- tetragonal TaTiCN (space group P4/mmm): DFT-PBE cell volume per atom 10.5 Å^3/atom
- tetragonal Li4AsH (space group I41/a): PET-MAD-S 1.6 (machine-learned potential) cell volume per atom 15.3 Å^3/atom
- trigonal Si2GeSn (space group P3m1), ε_[11-20] = +2.25%, uniaxial: GFN1-xTB (tight binding) cell volume per atom 25.3 Å^3/atom
- delta-ZrH2 (space group Fm-3m): DFT-r2SCAN cell volume per atom 9.2 Å^3/atom [expt.: ZrH2 (I4/mmm): volume = 9.13 Å³/atom (diffraction)]
- NbWO5 (space group Amm2), -1.2% biaxial strain in the (001) plane: DFT-PBE cell volume per atom 13.5 Å^3/atom
- tetragonal Y2InN3 (space group I4/mmm): PET-OMat-S (machine-learned potential) cell volume per atom 14.3 Å^3/atom
- tetragonal Hg4TeSe2S (space group P-42m): DFT-r2SCAN cell volume per atom 30.2 Å^3/atom
- HfSnS4 (space group P3m1): rev-vdW-DF2 cell volume per atom 22.7 Å^3/atom
- NaCl-type ZrAs: DFT (LDA) cell volume per atom 19.3 Å^3/atom [expt.: ZrAs (P63/mmc): volume = 20.16 Å³/atom (diffraction)]
- orthorhombic Cd3MgS4 (space group Cmmm): DFT-PBEsol cell volume per atom 19.2 Å^3/atom
- rhombohedral Li2BiNbO6 (space group R-3): DFT (LDA) cell volume per atom 10.9 Å^3/atom
- InGa3P3As (space group Amm2): MACE-MPA-0 (machine-learned potential) cell volume per atom 23.0 Å^3/atom
- monoclinic CrFeCl4 (space group Cm): rev-vdW-DF2 cell volume per atom 21.0 Å^3/atom
- orthorhombic TaNbBi2 (space group Imm2): PET-MAD-S 1.6+D3(BJ) (machine-learned potential) cell volume per atom 22.5 Å^3/atom
- trigonal MoRu2Ni2Al4 (space group P3m1): PET-OMat-S (machine-learned potential) cell volume per atom 15.8 Å^3/atom
- α-Mg2SiO4: PET-OMat-S (machine-learned potential) cell volume per atom 10.7 Å^3/atom [expt.: volume = 10.37 Å³/atom (diffraction)]
- monoclinic Sr2Ga3Al5 (space group P2), 2 GPa: PBE+D3(BJ) cell volume per atom 20.5 Å^3/atom
- α-Sn (space group Fd-3m): DFT-PBE cell volume per atom 36.6 Å^3/atom [expt.: volume = 34.19 Å³/atom (diffraction)]
- tetragonal LaYAl2O6 (space group P4/mmm), (001) biaxial strain, ε = -1.5%: PW91 cell volume per atom 10.4 Å^3/atom
- monoclinic LiAgMnO2 (space group C2/c): PBE+U cell volume per atom 12.8 Å^3/atom
- trigonal CuCo2 (space group P-3m1): EAM (force field) cell volume per atom 11.4 Å^3/atom
- trigonal Zn4S3Se (space group P3m1), (0001) biaxial strain, ε = +1.5%: Stillinger-Weber (force field) cell volume per atom 20.9 Å^3/atom
- tetragonal BaMnSb2 (space group I4/mmm): MACE-MPA-0 (machine-learned potential) cell volume per atom 30.8 Å^3/atom [expt.: volume = 31.22 Å³/atom (diffraction)]
- moissanite-6H (SiC), ε_[11-20] = -0.5%, uniaxial: PET-MAD-S 1.6 (machine-learned potential) cell volume per atom 10.3 Å^3/atom [expt.: unstrained SiC (6-layer polytype, P63mc): volume = 10.36 Å³/atom (diffraction)]
- tetragonal CdHg4S5 (space group I-4m2), ε_[110] = +3%, uniaxial: Stillinger-Weber (force field) cell volume per atom 25.3 Å^3/atom
- Pb4SSeTe2 (space group Pmm2), -0.8% biaxial strain in the (010) plane: PET-OMAD-S (machine-learned potential) cell volume per atom 29.8 Å^3/atom
- tetragonal SrScGaO4 (space group I4mm): DFT-PBE cell volume per atom 12.7 Å^3/atom
- rhombohedral Sc4InN5 (space group R-3m): PET-OMAD-S (machine-learned potential) cell volume per atom 11.4 Å^3/atom
- tetragonal KLaHf2O6 (space group P4/mmm), 3 GPa: MACE-MPA-0+D3(BJ) (machine-learned potential) cell volume per atom 13.6 Å^3/atom
- tetragonal LaCu2Ge2 (space group I4/mmm): DFT-r2SCAN cell volume per atom 18.1 Å^3/atom
- LuLaPCl (space group R3m): SevenNet-0 (machine-learned potential) cell volume per atom 24.3 Å^3/atom
- orthorhombic Si3GeSn2 (space group Imm2): DFT-r2SCAN cell volume per atom 24.9 Å^3/atom